Computed values

A (001)-oriented surface of cubic AgS2 in #205 (6.1 Å slab) was studied in HISS+SOC, where its calculated electronic band gap equals 0.00 eV. monoclinic Al3BAs4 in #8 was studied in GW (G0W0 from r²SCAN), where its calculated electronic band gap equals 1.64 eV. In the lab, LaSF (P4/nmm) shows a band gap of 2.71 eV (powder, diffuse reflectance). Within OFR2, hexagonal LaSF in #187 is found to have a calculated electronic band gap of 1.73 eV. tetragonal Pd20Ag3Au in #139 was studied in HSE03, where its calculated electronic band gap equals 0.00 eV. Within HSE12, Zr6MnZn5 in Immm is found to have a calculated electronic band gap of 0.00 eV. tetragonal Sc5MnCu4 in #123 was studied in LDA, where its calculated electronic band gap equals 0.00 eV. A (110)-oriented surface of tetragonal ordered Sr2.5Ca0.5Zn2 in #123 (10.9 Å slab) was studied in r²SCAN+D3(BJ)-ATM, where its calculated electronic band gap equals 0.00 eV. When bulk ZnTiO3 (R-3) is measured, the band gap is 3.1 eV. Within HISS, a (010)-oriented surface of orthorhombic ZnTiO3 in #36 (13.7 Å slab) is found to have a calculated electronic band gap of 4.76 eV.